DFT results

| crystal | space group | case | experiment | functional | remark | cell volume per atom [A^3/atom] |
|---|---|---|---|---|---|---|
| trigonal VCo₂ | P3̄m1 | - | - | MACE-MPA-0 (machine-learned potential) | - | 11.5 |
| monoclinic Zr₃Si₃N₈ | Pm | - | - | PBE | - | 13.7 |
| hexagonal NbP | P6̄m2 | +1.5% biaxial strain parallel to (0001) | - | PBEsol | - | 15.9 |
| tetragonal CdFeO₂ | P4/mmm | - | - | MACE-MPA-0 (machine-learned potential) | - | 12.7 |
| CdZnS2 | P3m1 | - | - | r2SCAN | - | 22.4 |
| orthorhombic Ta₂AsP | Imm2 | uniaxial strain ε = -0.5% along [010] | - | MACE-MPA-0 (machine-learned potential) | - | 16.5 |
| HfGe3O8 | Pm | - | - | PBE | - | 14.8 |
| hexagonal Mo₄AlC₃ | P6₃/mmc | uniaxial strain ε = -1.5% along [112̄0] | - | PBEsol | - | 11.8 |
| monoclinic K₂TaNbO₆ | Pm | - | - | MACE-MPA-0 (machine-learned potential) | - | 13.4 |
| PbHgSeTe | R3m | at 1.5 GPa | - | PBEsol | - | 27.0 |
| tetragonal BaCa₂PAs | P4mm | - | - | PET-OMat-S+D3(BJ) (machine-learned potential) | - | 35.3 |
| hexagonal WMoS₄ | P6̄m2 | - | - | rev-vdW-DF2 | - | 17.9 |
| orthorhombic Na₂SrV₄ | Ima2 | - | - | PBE | - | 26.3 |
| monoclinic In₂Ga₃AlN₆ | Pm | -1.5% biaxial strain parallel to (001) | - | PBE | - | 12.7 |
| rock-salt ScP | Fm-3m | at 4 GPa | ScP (Fm-3m) at ambient pressure: volume 18.74 Å³/atom (diffraction) | PBEsol | - | 17.5 |
| orthorhombic AlSi₂O₆ | C222 | - | - | PBEsol | - | 15.1 |
| trigonal Mn₆O | P3̄1m | uniaxial strain ε = +0.5% along [0001] | - | CHGNet 0.3.0 (machine-learned potential) | doubtful: it relaxed to a cell whose proportions differ from the given one's by over 8% | 10.3 |
| orthorhombic Ag₅F₃I₂ | Immm | pressurized to 3 GPa | - | PBE+D3(BJ) | - | 18.4 |
| hexagonal K₂AgAs | P6₃/mmc | - | K2AgAs (C2221): volume 29.86 Å³/atom (diffraction) | PET-MAD-S 1.6 (machine-learned potential) | - | 28.9 |
| tetragonal CoNi₃Ge₂Si₂ | P4mm | - | - | SevenNet-0 (machine-learned potential) | - | 12.4 |
| trigonal Co₃Pd₄Sn₄ | P3m1 | - | - | SevenNet-0 (machine-learned potential) | - | 16.7 |
| tetragonal Nb₂CN | P4/mmm | - | - | PET-OMat-S (machine-learned potential) | - | 11.2 |
| Hg6SSe2Te3 | P3m1 | - | - | r2SCAN | - | 32.0 |
| fcc In | - | - | In (I4/mmm): volume 25.49 Å³/atom (diffraction) | PBE | - | 27.5 |